Calculated properties

Calculations on CsGaS2-mC16 with r²SCAN (remark: without LO-TO splitting) yield a top zone-centre optical mode of 390 1/cm.
As measured, GdGa3(BO3)4 (R32) has a highest zone-centre phonon of 1343 cm⁻¹ (powder, IR absorption in KBr). With r²SCAN, we obtain for GdGa3(BO3)4 in R32 (remark: without LO-TO splitting) a top zone-centre optical mode of 1328 1/cm.
Calculations on monoclinic SrMg2Ga2N4 in Cm with r²SCAN (remark: without LO-TO splitting) yield a top zone-centre optical mode of 724 1/cm.
Calculations on monoclinic Rb3YF6 in P21/c with r2SCAN0 (remark: without LO-TO splitting) yield a top zone-centre optical mode of 469 1/cm.
Calculations on rhombohedral Ba3Ta2O8 in R-3m with r2SCANh (remark: without LO-TO splitting) yield a top zone-centre optical mode of 892 1/cm.
Calculations on double perovskite Sm2MgTiO6 with r2SCAN+U (remark: without LO-TO splitting) yield a top zone-centre optical mode of 703 1/cm.
Calculations on monoclinic BaZr5O11 in P21/c with r2SCANh (remark: without LO-TO splitting) yield a top zone-centre optical mode of 805 1/cm.
With r²SCAN, we obtain for trigonal BiGaTeO6 in P312 (remark: without LO-TO splitting) a top zone-centre optical mode of 705 1/cm.
With r2SCANh, we obtain for tetragonal Ca3Al2O6 in I4/mmm (remark: without LO-TO splitting) a top zone-centre optical mode of 791 1/cm.
Calculations on Sn3WO6 in C2/c with r²SCAN (remark: without LO-TO splitting) yield a top zone-centre optical mode of 914 1/cm.
Calculations on LiLa3Ti2O9 in P21/c with r2SCANh (remark: without LO-TO splitting) yield a top zone-centre optical mode of 740 1/cm.
With HSE06, we obtain for monoclinic MgMo2O6 in P21/c (remark: without LO-TO splitting) a top zone-centre optical mode of 886 1/cm.